Computed values

gadolinium aluminate perovskite [Pnma, no. 62] by DFT (LDA) → a 5.250 Å, lattice parameter b 7.352 Å, c 5.181 Å; vs expt.: a = 5.305, b = 7.449, c = 5.254 Å (295 K, diffraction, on the paper's own axes)
alpha-pentatantalum trisilicide [I4/mcm, no. 140] by BEEF-vdW → volume per atom 16.0 Å3/atom; vs expt.: volume 15.76 Å³/atom (diffraction)
stannite copper zinc germanium selenide [I-42m, no. 121] by MS2 → volume per atom 21.5 Å3/atom; vs expt.: volume 21.73 Å³/atom (diffraction)
Mn7SiO12 [I4_1/acd, no. 142] by PBE+U → magnetic moment per atom 1.45 μB per atom
calciotantite (CaTa4O11), with r2SCAN cell and atomic positions by PBE0 → calculated minimum direct band gap 5.97 eV; vs expt.: band gap 4.5 eV (optical transmission)
Bi2CdS4 [C2/m] by r²SCANh → calculated band-gap energy 2.23 eV
rocksalt tantalum carbide by DFT-r2SCAN → elastic stiffness coefficient c33 753 GPa, elastic stiffness coefficient c44 191 GPa, elastic stiffness coefficient c66 191 GPa; vs expt.: C44 190 GPa (B1, single crystal, neutron data)
Ni2TiSn [Fm-3m, no. 225] by HSE06+D3 → formation energy from the elements -0.62 eV atom⁻¹; vs expt.: formation enthalpy -187 kJ/mol (298 K, direct reaction calorimetry)
praseodymium calcium oxyborate [Cm, no. 8] by DFT-PBE → high-frequency dielectric constant ε_∞ 3.21
pyrite-type osmium diselenide by MS2 → volume per atom 17.4 Å3/atom; vs expt.: volume 17.52 Å³/atom (diffraction)
strontianite (SrCO3) [Pnma] by rVV10 → volume per atom 13.1 Å3/atom; vs expt.: volume 12.84 Å³/atom (diffraction)
rocksalt lutetium nitride by optB88-vdW → formation energy from the elements -2.03 eV atom⁻¹; vs expt.: formation enthalpy -339 kJ/mol (rock salt)
pyrochlore Y2Ti2O7 [Fd-3m] by rVV10 → elastic stiffness coefficient c33 332 GPa, elastic stiffness coefficient c44 95.2 GPa, elastic stiffness coefficient c66 95.2 GPa; vs expt.: C44 97.18 GPa (single crystal, resonant ultrasound spectroscopy)
Cd4As2Br3 [Pa-3, no. 205] by PBE0 → volume per atom 29.4 Å3/atom; vs expt.: volume 27.95 Å³/atom (150 K, diffraction)
thorium oxytelluride [P4/nmm, no. 129] by r²SCANh (remark: it relaxed far from the starting structure) → volume per atom 24.4 Å3/atom; vs expt.: volume 21.47 Å³/atom (diffraction)
cubic strontium chloride by DFT-PBE → formation energy from the elements -2.54 eV atom⁻¹; vs expt.: formation enthalpy -828.9 kJ/mol (cubic, 298 K)